DFT results

MACE-MPA-0 (machine-learned potential) gives O4 Si1 Zn2 in I4/mmm an average volume per atom of 9.5 Å³ per atom. In the lab, O4 Si1 Zn2 (R-3) shows a volume of 12.42 Å³/atom (diffraction).